Calculated properties

Crystal	Space group	System	Method	Remark	Result	experimental value
dialuminum trisulfide (Al$_2$S$_3$)	Cm	-	HSE06	-	cell length a 6.514 Å; b-axis lattice constant 11.15 Å; c-axis lattice parameter 3.664 Å; calculated density 2.266 g/cm³; mean distance to the closest neighbouring atom 2.221 Å; average distance from S to its 2 nearest neighbors 2.253 Å	Al2S3 (wurtzite): density 2550 kg/m³
CoCu$_8$	I4/mmm	(101)-oriented surface, 9.7 Å film	EAM (force field)	-	surface energy γ 1.8 J/m²	-
CdSnAsP	I212121	-	PBEsol	-	formation energy from the elements -0.1 eV/atom	-
CaAlSi	I41md	-	BEEF-vdW	doubtful: it includes the strain energy of another functional's geometry	formation energy from the elements -0.4 eV/atom	-
AlMgRh$_2$	P4/mmm	-	SCAN+rVV10	-	density of states N(E) averaged over approximately E$_F$ ± 0.2 eV 0.259 states/eV per atom; average electron speed at the Fermi level 8.131 10⁵ m/s	-
strontium lutetium oxide (SrLu$_2$O$_4$)	Cmcm	In substituting for Sr, 1 in 4	PBEsol	-	calculated widest DOS gap near the Fermi level E$_F$ 1.409 eV; calculated ε(lowest unoccupied) − ε(highest occupied) 0.000 eV	-
Mo$_2$Se$_3$Te	Pm	-	r²SCAN+D3(BJ)	-	calculated E$_g$ 0.0 eV	Mo2Se3Te (alloy, P63/mmc): optical gap 1.42 eV (1 layer, photoluminescence peak)
Co$_2$Si$_3$Ti$_3$	Cmcm	-	HSE12s	-	mean atomic volume 13 A^3/atom	-
CN$_2$Zr$_3$	P$\bar{6}$m2	O substituting for N (site 1 of 2), 1 in 12	LDA	doubtful: the average over energy may be far from the value at the Fermi level itself, and can even change the other way	density of states N(E) averaged over approximately E$_F$ ± 0.4 eV 0.268 states/eV per atom	-
Ba$_3$O$_4$Sr	Cmmm	-	HSE06	doubtful	effective mass of electrons 0.51 m_0	-
BaCuPS$_4$	I$\bar{4}$	(100)-oriented surface, 13.5 Å film	AM05	-	calculated E$_g$ 2.4 eV	-
Au$_2$BaMgZn	-	film, in (100) orientation,, about 9 Å thick	HSE06	-	density of states N(E) averaged over approximately E$_F$ ± 0.2 eV 0.482 states/eV per atom	-
Ag$_5$Au$_3$Sn	Imm2	-	PET-OMAD-S (machine-learned potential)	-	S-wave velocity of the polycrystalline material 1.445 km/s; Debye temperature (elastic) 187.8 K	-
Ta3NbW2C3	P3m1	neutral W vacancy (site 1 of 2), 36-atom cell, from the pure elements	r²SCAN	-	energy of formation 2.6 eV	-
LiCu2TaSe4	P-42m	-	PBEsol	-	isotropic shear modulus μ (Hill approximation) 12.59 GPa; Hill Young's modulus E$_H$ 31.93 GPa; single-crystal elastic constant C11 72.43 GPa; single-crystal elastic constant C12 13.36 GPa; single-crystal elastic constant C13 4.68 GPa; single-crystal elastic constant C33 33.39 GPa	-
As$_4$GeSnZn$_2$	I$\bar{4}$	-	SevenNet-0 (machine-learned potential)	-	lowest Γ-point phonon frequency excluding acoustic modes (imaginary reported as negative) 64.00 cm^-1	-
CaGaInPd$_2$	P4/nmm	(100)-oriented surface, 8.7 Å film	PBEsol	-	calculated E$_g$ 0.0 eV	-
HfO2	Pbcn	(100) surface, 9.8 Å film	HSEsol+SOC	-	calculated minimum direct energy gap 5.553 eV	bulk HfO2 (phase not stated): smallest direct gap 5.9 eV
Cl$_6$Cs$_2$MnTl	Fm$\bar{3}$m	(110)-oriented surface, 7.5 Å film	PBEsol+DMFT	-	highest long-lived on-site d-electron moment in the paramagnetic (PM) phase 4.042 μB; largest instantaneous d-shell magnetic moment 4.131 μB	-
MoNb$_2$Ru	P4/mmm	-	SOGGA	-	density of states N(E) averaged over approximately E$_F$ ± 0.4 eV 0.562 states/eV per atom	-
Ag$_2$K$_2$Se$_4$Ti	C222	neutral Ti-on-Ag antisite defect (site 2 of 2), 36-atom cell, from the pure elements	LDA	doubtful: it includes the strain energy of another functional's geometry	energy of formation -0.5 eV	-
B$_3$Os$_2$	P6$_3$/mmc	(10$\bar{1}$0)-oriented surface, 7.6 Å film	PBEsol	-	surface energy γ 2.9 J/m²	-
Mg$_4$Zn$_3$	P6$_3$/m	(10$\bar{1}$1)-oriented surface, 7.7 Å film	PBEsol	-	electron work function 3.5 eV	-
HfNb$_2$P	Cmcm	(010)-oriented surface, 9.8 Å film	PET-OMat-S (machine-learned potential)	-	surface energy γ 2.1 J/m²	-
Cu$_6$Pd$_6$Y	C2/m	neutral B interstitial, 26-atom cell, from the pure elements	r²SCAN	-	energy of formation 0.5 eV	-
AgAlGa$_3$	P6$_3$mc	-	PET-MAD-S 1.6 (machine-learned potential)	-	lowest Γ-point phonon frequency excluding acoustic modes (imaginary reported as negative) 13.88 cm^-1	-
INaO$_6$Pd	P312	(11$\bar{2}$0)-oriented surface, 10.3 Å film	PET-OMat-S (machine-learned potential)	-	surface energy γ 1.1 J/m²	-
AgFe$_2$Pd$_8$	C2/m	(100)-oriented surface, 6.6 Å film	PBEsol+SOC	-	density of states N(E) averaged over approximately E$_F$ ± 0.2 eV 0.768 states/eV per atom; highest spin magnetic moment among all atomic sites 3.348 μB; maximum on-site orbital magnetic moment (absolute value) 0.082 μB	-
Li$_2$Se$_2$Sr	P$\bar{3}$m1	(11$\bar{2}$0)-oriented surface, 8.6 Å film	HSE06	-	ionization energy 5.3 eV	-
AgCuOTe	P4/nmm	(100)-oriented surface, 5.6 Å film	PBEsol	doubtful	density of states N(E) averaged over approximately E$_F$ ± 0.2 eV 0.645 states/eV per atom	-
Ca$_4$Mg	I4/m	-	r²SCAN	-	cell length a 9.757 Å; c-axis lattice parameter 4.062 Å; calculated density 1.585 g/cm³; mean distance to the closest neighbouring atom 3.449 Å; closest atom–atom distance 3.449 Å	-
Hf$_4$RhZr	P4/mmm	(110)-oriented surface, 9.1 Å film	r²SCAN	-	surface energy γ 1.7 J/m²	-